Calculated properties

When AlB2-type NbB2 in P6/mmm (at 2 GPa) is calculated with DFT (r2SCAN), the volume is 9.2 Å^3/atom.
When the hafnium zirconium nitride HfZrN₂ in P4/nmm, #129 is calculated with SevenNet-0 (machine-learned potential), the volume is 12.0 Å^3/atom.
We ran SevenNet-0 (machine-learned potential) on Cs₃Bi (tricesium bismuthide) in Fm3̄m, #225 and found that its volume is 49.7 Å^3/atom.
When anti-rutile dititanium nitride (+3.6% equibiaxial strain in (001)) is calculated with GFN1-xTB (tight binding), the volume is 12.8 Å^3/atom. Experimentally, unstrained Ti2N (P42/mnm) has a volume of 12.37 Å³/atom (diffraction).
When fluorite-type PtGa2 in Fm-3m (at 6 GPa) is calculated with DFT (PBEsol), the volume is 16.6 Å^3/atom. Experimentally, PtGa2 (Fm-3m) at ambient pressure has a volume of 17.21 Å³/atom (diffraction).
We ran DFT (PBEsol) on the gallium indium nitride GaIn₃N₄ in R3̄m, #166 and found that its volume is 11.8 Å^3/atom.
When the aluminum gallium antimonide AlGa₃Sb₄ in P4̄3m, #215 is calculated with DFT (PBEsol), the volume is 28.7 Å^3/atom.
When ScAg2Ga in Fm-3m is calculated with DFT (PBEsol), the volume is 17.1 Å^3/atom.
When GaAs (gallium monoarsenide) (P = 4 GPa) is calculated with DFT (PBEsol), the volume is 21.5 Å^3/atom. Experiment gives GaAs (F-43m) at ambient pressure a volume of 22.59 Å³/atom (diffraction).
We ran DFT (PBEsol) on the beryllium zinc sulfide BeZnS₂ in P3m1, #156 (+1% [0001] uniaxial strain) and found that its volume is 16.7 Å^3/atom.
We ran DFT (PBEsol) on In₂AlN₂Sb in I4̄m2, #119 and found that its volume is 18.2 Å^3/atom.
We ran CHGNet 0.3.0 (machine-learned potential) on Ti₂AlN MAX phase (+0.5% equibiaxial strain in (0001)) and found that its volume is 13.3 Å^3/atom.
We ran DFT (r2SCAN) on TaMoCO in P3m1, #156 and found that its volume is 10.9 Å^3/atom.
We ran DFT (PBEsol) on CsMgBr₃ (caesium magnesium bromide) in P6₃/mmc, #194 and found that its volume is 32.0 Å^3/atom.
We ran DFT (r2SCAN) on 1T-lithium titanium disulfide and found that its volume is 15.9 Å^3/atom. Experiment gives it a volume of 16.03 Å³/atom (diffraction).
We ran DFT (r2SCAN) on V₂WCN₂ in P3m1, #156 and found that its volume is 9.2 Å^3/atom.
When LiNCO in R3m, #160 is calculated with PET-MAD-S 1.6 (machine-learned potential), the volume is 10.8 Å^3/atom.
We ran PET-OMAD-S (machine-learned potential) on the niobium ruthenium silicide NbRuSi in F4̄3m, #216 and found that its volume is 16.7 Å^3/atom.
We ran DFT (PBEsol) on c-boron monoarsenide (+1.5% equibiaxial strain in (001)) and found that its volume is 13.9 Å^3/atom. When unstrained BAs (F-43m) is measured, the volume is 13.63 Å³/atom (diffraction).
We ran PET-OMAD-S (machine-learned potential) on the indium gallium aluminum arsenide In₂GaAlAs₄ in P4̄2m, #111 and found that its volume is 25.4 Å^3/atom.
When 2H-carborundum (P = 3 GPa) is calculated with GFN1-xTB (tight binding), the volume is 11.2 Å^3/atom. Experiment gives SiC (P63mc) at ambient pressure a volume of 10.34 Å³/atom (diffraction).
When beta1-trinickel silicide (-0.8% [110] uniaxial strain) is calculated with PET-OMat-S (machine-learned potential), the volume is 10.7 Å^3/atom.
We ran DFT (r2SCAN) on OsSe₂ (osmium diselenide) in P4₂/mnm, #136 and found that its volume is 20.4 Å^3/atom. In experiments on OsSe2 (Pa-3), the volume is 17.52 Å³/atom (diffraction).
When alpha-potassium acid fluoride in I4/mcm, #140 (P = 4 GPa) is calculated with DFT-LDA, the volume is 11.1 Å^3/atom. Experiment gives KHF2 (I4/mcm) at ambient pressure a volume of 13.68 Å³/atom (diffraction).